DFT results

Task: estimate the rigid-ion Morse (force field) result for SnSiO$_{4}$ (Cmmm) (biaxially strained by +1.2% in the (010) plane) (remark: without LO-TO splitting).
Answer: highest-frequency Γ mode without LO–TO splitting 918 1/cm

Task: estimate the PET-OMat-S (machine-learned potential) result for AlPtTa$_{6}$ (Pm$\bar{3}$) (remark: without LO-TO splitting).
Answer: highest-frequency Γ mode without LO–TO splitting 284 1/cm

Task: estimate the PBEsol result for Al$_{2}$AsSb (R3m) (remark: without LO-TO splitting).
Answer: highest-frequency Γ mode without LO–TO splitting 355 1/cm

Q: What does r²SCAN give for HgCdSeTe (P3m1) (remark: without LO-TO splitting)?
A: The highest-frequency Γ mode without LO–TO splitting is 172 1/cm.

Task: estimate the PBEsol result for FePd (Pm$\bar{3}$m) (remark: not the ground state; without LO-TO splitting).
Answer: highest-frequency Γ mode without LO–TO splitting 180 1/cm

Task: estimate the PBEsol result for ZnCdF$_{4}$ (Cmmm) (-3% strain along [100], no Poisson relaxation) (remark: without LO-TO splitting).
Answer: highest-frequency Γ mode without LO–TO splitting 516 1/cm

Q: What does SevenNet-0 (machine-learned potential) give for TiHfPb$_{2}$O$_{6}$ (P4/mmm) (at 5 GPa) (remark: without LO-TO splitting)?
A: The highest-frequency Γ mode without LO–TO splitting is 752 1/cm.

Q: What does r²SCAN give for AgRbF$_{3}$ (Pm$\bar{3}$m) (uniaxially strained by -0.5% along [111]) (remark: without LO-TO splitting)?
A: The highest-frequency Γ mode without LO–TO splitting is 442 1/cm.
In the lab, unstrained AgRbF3 (tetragonal distorted perovskite, I4/mcm) shows a highest zone-centre phonon of 477 cm⁻¹ (powder, 300 K, Raman).

Q: What does PET-OMat-S (machine-learned potential) give for Co3Pt2Si10 (I4/mmm) (remark: without LO-TO splitting)?
A: The highest-frequency Γ mode without LO–TO splitting is 386 1/cm.

Q: What does PBEsol give for LuCl$_{3}$ (P6$_{3}$/m) (cell parameters taken from LaCl$_{3}$) (remark: without LO-TO splitting)?
A: The highest-frequency Γ mode without LO–TO splitting is 237 1/cm.

Task: estimate the EAM (force field) result for Ag$_{4}$Pd$_{3}$Pt$_{2}$Fe$_{3}$ (P2/m) (remark: not the ground state; without LO-TO splitting).
Answer: highest-frequency Γ mode without LO–TO splitting 224 1/cm

Task: estimate the MACE-MPA-0 (machine-learned potential) result for Ta$_{2}$LuYO$_{8}$ (P2) (remark: without LO-TO splitting).
Answer: highest-frequency Γ mode without LO–TO splitting 783 1/cm

Task: estimate the PET-OMAD-S+D3(BJ) (machine-learned potential) result for trigonal Te (P3121) (+3.6% biaxial strain in the (0001) plane) (remark: doubtful: it relaxed to a cell whose proportions differ from the given one's by over 8%; without LO-TO splitting).
Answer: highest-frequency Γ mode without LO–TO splitting 109 1/cm
In the lab, unstrained Te (P3221) shows a highest zone-centre phonon of 141 cm⁻¹ (Raman at room temperature).

Q: What does SevenNet-l3i5 (machine-learned potential) give for Al$_{2}$Cu$_{3}$S$_{6}$ (R3) (remark: without LO-TO splitting)?
A: The highest-frequency Γ mode without LO–TO splitting is 424 1/cm.

Task: estimate the PBE result for GaBP2 (P-4m2) (remark: without LO-TO splitting).
Answer: highest-frequency Γ mode without LO–TO splitting 663 1/cm

Q: What does PBE give for SnZrPb$_{2}$O$_{6}$ (P4/mmm) (remark: without LO-TO splitting)?
A: The highest-frequency Γ mode without LO–TO splitting is 747 1/cm.